DFT results

Q: What does HSE06+D3(BJ) give for C7H3ClN2O2 (No. 2) (at 1.5 GPa)?
A: The calculated E_g^dir is 3.733 eV.

Task: estimate the PBEsol+DMFT result for Fe2P2O7 (No. 14).
Answer: calculated energy band gap 3.9 eV

Task: estimate the DFT (PBEsol) result for Mo3RuIrPt (No. 38) (+1.2% uniaxial strain along [001]).
Answer: cell volume per atom 15 A^3/atom

Task: estimate the MS2 result for stannite-type Cu2ZnGeSe4 (at 1 GPa) (remark: doubtful: the gap is so narrow that the bands may be crossed or inverted).
Answer: calculated energy band gap 0.1 eV
As measured, Cu2ZnGeSe4 (I-4) at ambient pressure has a band gap of 1.38 eV (powder, diffuse reflectance).

Task: estimate the PET-OMAD-S (machine-learned potential) result for Nb4GaC2As (P-6m2).
Answer: lowest ω_opt(Γ) (< 0 if imaginary) 94.58 cm⁻¹

Q: What does MACE-MPA-0 (machine-learned potential) give for Y5Ti3Sb8 (No. 166)?
A: The B_0 is 63 GPa.

Q: What does r2SCAN meta-GGA give for RbMgIrCl6 (No. 149) (remark: without LO-TO splitting)?
A: The highest-frequency Γ mode without LO–TO splitting is 326 cm⁻¹.

Task: estimate the CHGNet 0.3.0 (machine-learned potential) result for K2NiPbO4 (P2/m).
Answer: B_0 80 GPa